monoclinic Co-Rh-Ni compound Co10Rh5Ni in Pm, monoclinic / PBEsol / electronic density of states near the Fermi level (within about 0.4 eV): 1.185 states/eV per atom / spin polarization near the Fermi level: -15.27 % / maximum local spin moment: 1.773 μB
tetragonal ruthenium nickel silicide RuNi3Si8 in P4/mmm, tetragonal / LDA (remark: doubtful) / electronic density of states near the Fermi level (within about 0.4 eV): 0.251 states/eV per atom
trigonal TaMo3S4Se4 in P3m1, trigonal, +2% biaxial strain in (0001), no Poisson relaxation / LDA / electronic density of states near the Fermi level (within about 0.4 eV): 0.216 states/eV per atom
indite (FeIn2S4), uniaxially strained by +2.4% along [001] / PBEsol / electronic density of states near the Fermi level (within about 0.4 eV): 0.383 states/eV per atom / spin polarization near the Fermi level: -92.12 % / maximum local spin moment: 3.069 μB / elastic strain energy: 2.549 meV atom⁻¹ / uniaxial normal stress (compression negative): 1.656 GPa
rhombohedral Ti2Si4C5 in R-3m, rhombohedral / LDA / electronic density of states near the Fermi level (within about 0.4 eV): 0.241 states/eV per atom
trigonal hafnium zirconium niobium nitride Hf2ZrNb3N6 in P3m1, trigonal / AM05 / electronic density of states near the Fermi level (within about 0.4 eV): 0.374 states/eV per atom
trigonal tantalum tungsten molybdenum selenide TaW2MoSe8 in P3m1, trigonal, -3.6% biaxial strain in (0001), no Poisson relaxation / PBE+D3(BJ) (remark: doubtful) / electronic density of states near the Fermi level (within about 0.4 eV): 0.246 states/eV per atom
NbMoN2 in P-3m1, on the lattice of WMoN2 / PBEsol / electronic density of states near the Fermi level (within about 0.4 eV): 0.363 states/eV per atom
Sn4Pb4C5Ge3 in P3m1 / r2SCAN / electronic density of states near the Fermi level (within about 0.4 eV): 0.285 states/eV per atom
tetragonal Li3Co4O4F3 in I4/mmm, tetragonal, -2% (001) biaxial strain / PBE (remark: doubtful) / electronic density of states near the Fermi level (within about 0.4 eV): 0.784 states/eV per atom / spin polarization near the Fermi level: -77.85 %
hexagonal niobium tungsten sulfide NbW3S8 in P-6m2, hexagonal, +2.4% biaxial strain in (0001), no Poisson relaxation / GFN1-xTB (tight binding) (remark: doubtful: the average over energy may be far from the value at the Fermi level itself, and can even change the other way) / electronic density of states near the Fermi level (within about 0.4 eV): 0.262 states/eV per atom
fcc Co, alternating spin-up and spin-down (001) planes / PBEsol / electronic density of states near the Fermi level (within about 0.4 eV): 2.166 states/eV per atom / maximum local spin moment: 0.000 μB / energy relative to the ferromagnetically initialized state: 129.9 meV per Co atom [measured: Co (cubic close-packed (fcc), nanocrystalline, Fm-3m): ordered moment 1.8 μB (film, 21.6 nm, for Co, 300 K, SQUID magnetometry)]
monoclinic zirconium tantalum tungsten carbide ZrTa2W3C6 in Cm, monoclinic, uniaxially strained by -1.6% along [010] / PBE / electronic density of states near the Fermi level (within about 0.4 eV): 0.370 states/eV per atom / elastic strain energy: 3.784 meV atom⁻¹ / uniaxial normal stress (compression negative): -6.812 GPa
tetragonal niobium zirconium titanium oxide NbZr2TiO8 in I-4, tetragonal / WC (remark: doubtful) / electronic density of states near the Fermi level (within about 0.4 eV): 0.373 states/eV per atom
rhombohedral Hf-Pd compound HfPd3 in R-3m, rhombohedral, lattice fixed to that of HfNi3 / PBEsol / electronic density of states near the Fermi level (within about 0.4 eV): 0.178 states/eV per atom
orthorhombic tungsten molybdenum rhenium telluride WMo2ReTe8 in Pmm2, orthorhombic / PBEsol+SOC / electronic density of states near the Fermi level (within about 0.4 eV): 0.249 states/eV per atom